DFT results

According to r²SCAN, Hf3Nb2C3N2 (I4/mmm) has a mean atomic volume of 11.7 Å³ per atom.
At the GGA-PBEsol level, VNbMoRu3 (P4mm) shows a mean atomic volume of 14.4 Å³ per atom.
Experiment gives CoZrF6 (R-3) a volume of 15.07 Å³/atom (diffraction). At the r²SCAN level, CoZrF6 (I4/m, no. 87) shows a mean atomic volume of 15.9 Å³ per atom.
According to r²SCAN, NaIn4I5 (R-3m) (+2.4% biaxial strain in the (0001) plane) has a mean atomic volume of 41.4 Å³ per atom.
At the Stillinger-Weber (force field) level, Zn2HgS2Te (Cm, no. 8) shows a mean atomic volume of 24.3 Å³ per atom.
At the r²SCAN level, Hf3VO8 (P-4m2) shows a mean atomic volume of 10.5 Å³ per atom.
At the GGA-PBEsol level, VMn2 (Fd-3m) shows a mean atomic volume of 11.4 Å³ per atom.
According to HSE06+D3, Hf3Br2Cl4 (P3m1, no. 156) (-2.25% biaxial strain in the (0001) plane) has a mean atomic volume of 21.6 Å³ per atom.